Calculated properties

With r²SCAN+D3(BJ)-ATM, we obtain for CuPd3Pt2 (#123) (+1.6% uniaxial strain along [100]) a V/N of 14.4 Å^3/atom. Calculations on Pd2Sb (#36) with HSE yield a V/N of 17.3 Å^3/atom. With GGA-PBEsol, we obtain for Pb3SnMn2 (#42) (+2.4% biaxial strain in the (001) plane, other dimensions held) an electronic DOS in a window of about ±0.2 eV centered on the Fermi energy of 0.869 states/eV per atom, a spin polarization near the Fermi level of -34.95 %, a largest atomic spin magnetic moment of 3.351 μB and a ⟨σ∥⟩ (tension positive) of 2.379 GPa. With r²SCAN, we obtain for ordered Si4Sn0.5Ge2.5C (#42) a unit cell dimension a of 7.461 Å, a b lattice parameter of 7.491 Å, a cell parameter along the c axis of 21.45 Å, a density of 4.047 g/cm3, an average nearest-neighbor distance ⟨dNN⟩ of 2.266 Å and a shortest Ge–neighbor distance in the first coordination shell of 2.341 Å. Calculations on Si2H2Cl4 (#14) with GW (G0W0 from r²SCAN) yield a theoretical min. direct gap of 7.400 eV. Calculations on ordered Hf0.2Zr0.6Ti0.2O2 (#160) with SevenNet-0 (machine-learned potential) yield a lowest q = 0 optical phonon frequency ν_opt (minus sign if imaginary) of -75.75 1/cm. Calculations on HfVSb (I4/mmm) (+0.5% biaxial strain in the (110) plane) with r²SCAN yield a strain along the (110) plane normal of -0.191 %. Calculations on NbTa2PO10 (#8) with PET-OMat-S (machine-learned potential) yield a B0 of 129 GPa. Calculations on CmSe2 (#129) with PBEsol+SOC yield an electronic DOS in a window of about ±0.2 eV centered on the Fermi energy of 0.211 states/eV per atom, a largest atomic spin magnetic moment of 6.420 μB and a maximum magnitude of the site-projected orbital moment of 0.113 μB. With HSE, we obtain for AgSeO3 (#11) (remark: doubtful) a harmonic average of the effective mass of holes over crystal directions of 2.393 m_0. With PET-OMat-S (machine-learned potential), we obtain for Mg2SbN3 (#15) a G_VRH of 60.90 GPa, a Young's modulus E in the Hill approximation of 155.8 GPa, a Poisson's ratio νH in the Hill approximation of 0.279, a speed of sound (longitudinal, polycrystalline) of 6.651 km s⁻¹, an aggregate shear-wave velocity VS of 3.681 km s⁻¹ and an elastic-constant Debye temperature TD of 518.2 K. With r²SCAN, we obtain for AlTi (C2/m) a d_avg (Ti site to first-shell neighbours) of 2.818 Å. With PET-OMat-S (machine-learned potential), we obtain for InLa6Ge2 (#189) (remark: without LO-TO splitting) a top zone-centre optical mode of 162 1/cm. With SevenNet-0+D3(BJ) (machine-learned potential), we obtain for Zn2MgS3 (#20) a heat of formation of -1.07 eV/atom. With GGA-PBEsol, we obtain for MnLa2BaS5 (#140) (spins ferromagnetic) a V/N of 23.3 Å^3/atom. Measurements on MnLa2BaS5 (I4/mcm) find a volume of 24.40 Å³/atom (diffraction). With GGA-PBEsol, we obtain for SnCdRb2Te4 (#121) a theoretical min. direct gap of 0.981 eV. Calculations on C2As2F12N2Te4 (P21/c) with rVV10 (remark: without LO-TO splitting) yield a top zone-centre optical mode of 2295 1/cm. With GGA-PBEsol, we obtain for PbSb2O6 (P-31m) (at 7.5 GPa) a theoretical min. direct gap of 2.228 eV. With r²SCAN, we obtain for ordered Sr0.5Ca0.5AuAl (#164) an electronic DOS in a window of about ±0.2 eV centered on the Fermi energy of 0.554 states/eV per atom. Calculations on Pt2TiSe4Te2 (#8) (on the lattice of ZrPt2Se4Te2) with r²SCAN+D3(BJ) yield an average nearest-neighbor distance ⟨dNN⟩ of 2.548 Å and a mean bond length between the Ti site and its 8 nearest neighbours of 2.811 Å. With PBEsol+DMFT, we obtain for WVS3Se (#156) (at 6 GPa) a largest persistent d-electron local moment in the paramagnet of 0.456 μB, a maximum short-time (τ = 0) d-shell moment of 1.808 μB and a QP mass enhancement of 1.434. Calculations on PbZnNaSb (#216) with LAK yield a V/N of 29.4 Å^3/atom. With HSE, we obtain for BiIrS (#198) (-3.6% uniaxial strain along [001]) a density of 12.66 g/cm3, an average nearest-neighbor distance ⟨dNN⟩ of 2.467 Å, a shortest S–neighbor distance in the first coordination shell of 2.401 Å, a largest S–ligand distance in the first coordination shell of 2.600 Å and a strain averaged over the two transverse directions of 0.779 %. Experiment gives unstrained BiIrS (pyrite type, P213) a density of 12.41 g/cm³ (298 K, ordered, X-ray density). Calculations on Rh3Cu2 (R-3m) with HSE (remark: without LO-TO splitting) yield a top zone-centre optical mode of 244 1/cm. Calculations on CuIrSr2 (#160) with optB86b-vdW yield a theoretical energy band gap of 0.00 eV. Calculations on Ni8W (#139) with optB88-vdW (remark: doubtful: it includes the strain energy of another functional's geometry) yield a heat of formation of -0.07 eV/atom. Calculations on WCuSr2O6 (#87) (-0.75% biaxial strain in the (100) plane) with CHGNet 0.3.0 (machine-learned potential) yield an E_strain of 0.723 meV atom⁻¹ and a ⟨σ∥⟩ (tension positive) of -1.193 GPa. With r²SCAN+SOC, we obtain for TaAsS (#71) an electronic DOS in a window of about ±0.2 eV centered on the Fermi energy of 0.564 states/eV per atom. With GGA-PBEsol, we obtain for BaCa2Zn2MgCd (R3m) a single-crystal elastic constant C33 of 21.79 GPa, a single-crystal elastic constant C44 of 11.78 GPa, a Poisson's ratio νH in the Hill approximation of 0.310, a speed of sound (longitudinal, polycrystalline) of 3.167 km s⁻¹, an aggregate shear-wave velocity VS of 1.663 km s⁻¹ and an elastic-constant Debye temperature TD of 179.4 K. Calculations on PtCo (#164) with EAM (force field) yield a B0 of 230 GPa. With r²SCAN+D3(BJ), we obtain for ScSeF (#59) a V/N of 20.3 Å^3/atom. With GGA-PBEsol, we obtain for Pt6CoMo (#123) (remark: not the ground state) a heat of formation of -0.15 eV/atom.